Computed values

| crystal | symmetry | experiment | functional | remark | result |
|---|---|---|---|---|---|
| FeNi5Pd6 | P2/m | - | DFT-r2SCAN | - | site moments (Fe) 3.44 μB |
| orthorhombic NaInTe | Cmcm, no. 63 | - | r2SCAN+rVV10 | - | hole mass (along c) 0.035 m_e; hole mass (along b) 0.71 m_e; hole mass (along a) 2.9 m_e |
| cubic CaTiF₆ | Fm-3m, no. 225 | CaTiF6 (R-3m): volume = 16.99 Å³/atom (diffraction) | DFT-r2SCAN | - | volume 17.5 Å³/atom |
| hexagonal Sc₆FeGa₂ | P-62m, no. 189 | - | DFT-r2SCAN | metallic, and in good metals electrons carry most of the heat | bulk over shear modulus 1.73; longitudinal sound speed 5.58 km/s; transverse sound speed 3.19 km/s; mean sound speed 3.54 km/s; Debye temperature 385 K; minimum lattice thermal conductivity 0.89 W/(m K) |
| La2YBi3 | P-3m1 | - | r2SCAN+rVV10 | - | computed band gap 0.00 eV |
| orthorhombic Mg₁₄ZnCrO₁₆ | Pmmm, no. 47 | - | r2SCAN+U | - | quadrupole coupling size (Cr) 30.3 MHz; highest NQR line (Cr) 17.3 MHz |
| triclinic K₂BiAuCl₆ | P1, no. 1 | - | DFT-r2SCAN | - | r2SCAN gap without the coupling 3.62 eV |
| triclinic C₁₂H₃₄Cl₂N₂O₂ | P-1, no. 2 | - | r2SCAN+rVV10 | - | electron effective mass 0.99 m_e |
| BaCaCuF7 | P21/c | - | DFT-r2SCAN | - | hole mass (at 6° from a) 10 m_e; hole mass (at 6° from the normal to the ab plane) 27 m_e |
| orthorhombic CsZnPuSe₃ | Cmcm, no. 63 | - | r2SCAN+rVV10 | - | magnetic moment 0.83 μB/atom |
| orthorhombic SeO₂ | P2₁2₁2₁, no. 19 | - | r2SCAN+rVV10 | - | elastic constant (C11) 89.0 GPa; elastic constant (C12) 0.1 GPa; elastic constant (C13) 3.2 GPa; elastic constant (C22) 33.5 GPa; elastic constant (C23) 21.9 GPa; elastic constant (C33) 70.1 GPa |
| VS2 | P63/mmc | - | r2SCAN+rVV10 | - | computed band gap 0.00 eV |